First-principles data

Sr2Pt5Cd5 (Amm2); PET-OMAD-S (machine-learned potential); bulk modulus 103 GPa
Fe$_2$CoNi$_2$ (Imm2); EAM (force field); bulk modulus 148 GPa
RuNiGeSi (Pm); SevenNet-l3i5 (machine-learned potential); bulk modulus 179 GPa
Ca$_2$PbF$_6$ (P$\bar{3}$m1); PBE; bulk modulus 72 GPa
GeSiO$_4$ (C222$_1$); MACE-MPA-0 (machine-learned potential); bulk modulus 17 GPa
rock-salt ZnO; r2SCAN; bulk modulus 193 GPa; vs experiment: bulk modulus 202.5 GPa (powder, 300 K, high-pressure X-ray diffraction)
RuRh$_2$Co$_2$ (I4/mmm); PET-OMat-S (machine-learned potential); bulk modulus 196 GPa
Sn$_3$Ge$_4$SiC$_2$ (Cm); MACE-MPA-0 (machine-learned potential); bulk modulus 72 GPa
KNaI$_2$ (R$\bar{3}$m); PBEsol; bulk modulus 15 GPa
WMo$_3$N$_4$ (P$\bar{6}$m2); PET-MAD-S 1.6 (machine-learned potential); bulk modulus 275 GPa
V$_3$MoO$_8$ (Immm); PET-OMat-S (machine-learned potential) (remark: doubtful: it relaxed to a cell whose proportions differ from the given one's by over 8%); bulk modulus 216 GPa
WMoSi$_4$ (Cmmm); PBE; bulk modulus 210 GPa
MnNiCl$_2$Br$_2$ (C2/m); rVV10; bulk modulus 26 GPa
Mg$_2$CdCl$_6$ (P$\bar{3}$1m); SevenNet-0+D3(BJ) (machine-learned potential); bulk modulus 19 GPa
trigonal Te; PET-OMat-S+D3(BJ) (machine-learned potential); bulk modulus 33 GPa; vs experiment: bulk modulus 23 GPa (measurement temperature between 1 and 300 K)
MgCd$_2$Zn$_3$S$_3$Se$_3$ (P31m); PBE; bulk modulus 53 GPa
FeCoPt$_2$ (Pmmm); PBEsol; bulk modulus 239 GPa
Mg2Hg2Se3S (Fmm2); PBEsol; bulk modulus 51 GPa
Zr2O2STe (P21); LDA; bulk modulus 132 GPa
La$_3$ThZn$_2$ (Fmm2); PBEsol; bulk modulus 51 GPa
ZrMoN$_2$ (P$\bar{6}$m2); PET-OMAD-S (machine-learned potential); bulk modulus 277 GPa
Al$_2$GaSe$_2$S (Cm); PET-OMat-S+D3(BJ) (machine-learned potential); bulk modulus 32 GPa
MnFeNi (I4mm); PBEsol (remark: doubtful); bulk modulus 218 GPa
A15 Nb3Al (Pm-3n); PET-OMat-S (machine-learned potential); bulk modulus 144 GPa; vs experiment: bulk modulus 177 GPa (powder)
Sc$_2$InGa$_3$Al$_6$P$_{12}$ (P1); PET-OMat-S (machine-learned potential); bulk modulus 72 GPa
BiSbSeTe$_2$ (C2/m); PET-OMat-S+D3(BJ) (machine-learned potential); bulk modulus 35 GPa
MgZnGe$_4$O$_{10}$ (Amm2); PBE; bulk modulus 163 GPa
AlIn$_2$Ga$_3$P$_6$ (Cm); PET-MAD-S 1.6 (machine-learned potential); bulk modulus 72 GPa
In$_2$AlGa$_3$N$_6$ (Cm); PET-OMAD-S (machine-learned potential); bulk modulus 163 GPa
In4Te3S (Pm); PBE+D3(BJ); bulk modulus 24 GPa
AuAlSe$_2$ (Pmn2$_1$); SevenNet-0+D3(BJ) (machine-learned potential); bulk modulus 34 GPa
TiWCN (P3m1); PET-MAD-S 1.6 (machine-learned potential); bulk modulus 266 GPa